Simulation summary

Calculations on AlCdGaNa$_2$S$_8$Zn$_3$ [P1] with HSE06 yield a calculated E$_g$^dir of 3.528 eV.
With BEEF-vdW, we obtain for CSc$_3$Si [Pm$\bar{3}$m] an atomic volume of 17.3 Å3/atom.
With r2SCAN, we obtain for PtRh$_3$ [Cmmm] a density ρ of 14.82 g/cm³, an average nearest-neighbor distance of 2.711 Å, a unit cell dimension a of 5.422 Å, a lattice parameter b of 7.671 Å, a unit-cell edge length c of 2.713 Å and an avg. NN distance at the Rh site (12 neighbors) of 2.712 Å.
With LDA, we obtain for AlB$_3$P$_3$Sb [Cm] (remark: doubtful: it includes the strain energy of another functional's geometry) a formation energy from the elements of -0.13 eV/atom.
With SCAN+rVV10, we obtain for CdMg$_2$O$_3$ [P$\bar{6}$m2] a calculated E$_g$^dir of 1.706 eV.
Calculations on GaMg$_2$Si [Amm2] (-0.75% uniaxial strain parallel to [100]) with TM yield a calculated VBM–CBM gap of 0.00 eV.
Calculations on S$_5$SnSr$_4$ [R$\bar{3}$m] with PBEsol yield an electron band mass of 0.37 m_0.
In the lab, unstrained CSi (3-layer polytype, F-43m) shows a highest zone-centre phonon of 795 cm⁻¹ (Raman). With PBEsol, we obtain for CSi [C2/m] (-2.4% uniaxial strain parallel to [100]) (remark: without LO-TO splitting) a highest Γ-point phonon frequency of 1010 cm^-1.
With CAM-B3LYP+SOC, we obtain for AlAs$_4$Ga$_5$Sb$_2$ [P3m1] a calculated VBM–CBM gap of 2.52 eV.
Calculations on Cs2HgClBr3 [Immm] (+1% biaxial strain in the (100) plane, other dimensions held) with r2SCAN (remark: without LO-TO splitting) yield a highest Γ-point phonon frequency of 176 cm^-1.
With LDA, we obtain for BaBiFZn [P4/nmm] a formation energy from the elements of -1.82 eV/atom.
With rVV10, we obtain for CoMnNi$_4$ [Pmm2] (P = 10 GPa) a density of states within about 0.2 eV of the Fermi energy of 1.494 states/eV per atom, a spin polarisation of the electronic states near the Fermi level of -14.27 % and a maximum local spin moment of 2.461 μB.
Calculations on C$_6$GeSi$_3$ [Cm] with HSE06 yield a formation energy from the elements of 0.57 eV/atom.
With RPA@r2SCAN, we obtain for GaN$_4$Sc$_3$ [R$\bar{3}$m] a formation energy from the elements of -1.60 eV/atom.
Calculations on HgMg$_3$Mn$_2$S$_6$ [P3m1] with PBEsol+SOC (remark: not the ground state) yield a net magnetic moment μ of 0.83 μB per atom.
Calculations on CLa$_2$RhZn [P4/mmm] with PET-MAD-S 1.6 (machine-learned potential) yield a min. optical phonon freq. at Γ (imag. as negative) of 29.00 cm^-1.